DFT results

Task: estimate the PBEsol result for TaWMo₂N₄ [Pmm2, no. 25] (remark: without LO-TO splitting).
Answer: maximum zone-center phonon frequency (no LO-TO splitting) 594 1/cm

Task: estimate the PBEsol result for Fr₃CsPt₂H₄ [Amm2, no. 38] (-1.5% biaxial strain in the (100) plane).
Answer: computed smallest direct gap 1.326 eV

Q: What does HSE06 give for In₂Ti₂O₇ [C2/m, no. 12] (-2% biaxial strain in the (001) plane)?
A: The atomic volume is 13.4 Å³ per atom.

When unstrained SrCO3 (Pnma) is measured, the volume is 12.95 Å³/atom (diffraction).
Q: What does r²SCAN give for SrCO₃ [R3m, no. 160] (-1.5% biaxial strain in the (11-20) plane)?
A: The atomic volume is 12.5 Å³ per atom.